Computed values

rhombohedral Zn2AsBr(11-20) (space group R3m), film thickness 10.1 Å by r²SCAN+rVV10 -> calculated band-gap energy 1.22 eV
ordered Sn$_{0.5}$Ge$_{0.5}$O$_2$ (space group P2$_1$/c), (010)-oriented surface, 9.3 Å thick by SCAN -> electron affinity (EA) 6.33 eV
TiTaC (space group Imma) by PBEsol -> compression modulus 199 GPa
CoNiGeSi$_3$ (space group R3m), (11-20)-oriented surface, 3.8 Å thick by r2SCAN -> average nearest-neighbor distance 2.290 Å, slab thickness between the outermost nuclei 2.111 Å, shortest interatomic distance d$_{min}$ 2.255 Å
In$_2$ScAlO$_6$ (space group R3) by PBE (remark: doubtful: it includes the strain energy of another functional's geometry) -> E$_{form}$ -2.35 eV per atom
ordered RuGe$_{0.5}$Si$_{0.5}$ (space group P2$_1$) by PBE -> lowest ω$_{opt}$(Γ) (< 0 if imaginary) 130.3 cm⁻¹
MgGeAs2 (space group I-42d), (110) surface, 6.3 Å film by HSE06 -> valence band maximum below the vacuum level 5.55 eV
cassiterite (SnO$_2$), (100)-oriented surface, 11.9 Å thick by PET-OMat-S (machine-learned potential) -> γ$_{surf}$ 1.11 J m-2
VRuO$_4$ (space group Cmmm) by PET-MAD-S 1.6 (machine-learned potential) -> atomic volume 10.0 Å³/atom
zinc-blende CdSe (space group F-43m), (110)-oriented surface, 10.8 Å thick by PBE -> valence band maximum below the vacuum level 5.71 eV; vs lab value: CdSe (phase not stated): ionisation energy 6.62 eV (single crystal, (110) face, 1x1 surface)
Cd$_2$PI (space group P3m1), (11-20)-oriented surface, 8.7 Å thick by PBE -> valence band maximum below the vacuum level 5.22 eV
NaYS$_2$ (space group R-3m) by r2SCAN -> calculated smallest valence-to-conduction band gap at the same k-point 3.543 eV
Si$_2$CGe (space group P6$_3$mc), neutral silicon vacancy (4-fold site), 32-atom supercell, elemental reference states by WC (remark: doubtful: it includes the strain energy of another functional's geometry) -> energy of formation -0.14 eV
hcp Al (space group P6$_3$/mmc), neutral vacancy, 36 atoms per supercell by PBEsol -> average displacement of first-nearest-neighbor atoms away from the defect site -0.035 Å, largest displacement of a host atom 0.042 Å
LiInAsCl (space group R3m), (11-20) surface, 6.3 Å film by PBEsol -> calculated band-gap energy 1.04 eV
marcasite-type RuTe2 (space group Pnnm), Bi substituting for Ru, 1 in 8 by PBE -> substitution energy 2.85 eV
HfSeTe (space group P3m1), isolated sheet, N = 3 layers by PBE+D3(BJ) -> cleavage energy E$_{cl}$ 0.48 J m-2
Na$_2$CdSnS$_4$ (space group I-42m) by PBEsol -> calculated band-gap energy 1.87 eV
ε-InSe (space group P-6m2), sheet, 3 layers by LDA -> cleavage energy E$_{cl}$ 0.16 J m-2
ZrCl$_3$ (space group P6$_3$/mcm), neutral chlorine vacancy, 24-site supercell, μ_Zr at the Zr-rich limit by MACE-MPA-0 (machine-learned potential) (remark: doubtful: it includes the strain energy of another functional's geometry) -> energy of formation 1.26 eV
12R-PbI$_2$, isolated sheet, 1L by LDA -> calculated band-gap energy 2.44 eV; vs lab value: PbI2 (P63mc): optical gap 2.58 eV (nanostructure, 3 layers, 3 nm, 4 K, exciton photoluminescence peak wavelength)
ZrTiCoSi$_2$ (space group I-4m2), manganese atom occupying a zirconium lattice site, site fraction 1/5 by PBEsol -> DOS near E$_F$ (about ±0.4 eV) 0.803 states/eV per atom, spin polarisation of the electronic states near the Fermi level 11.86 %, net μ$_{spin}$ per cell 8.084 Bohr magnetons, largest local spin magnetic moment μ$_{spin}$ 3.767 Bohr magnetons
Cd3SSe2 (space group I-4m2) by PBEsol -> calculated smallest valence-to-conduction band gap at the same k-point 0.559 eV
spinel CuTi$_2$S$_4$ by vdW-DF (remark: doubtful) -> DOS near E$_F$ (about ±0.4 eV) 0.520 states/eV per atom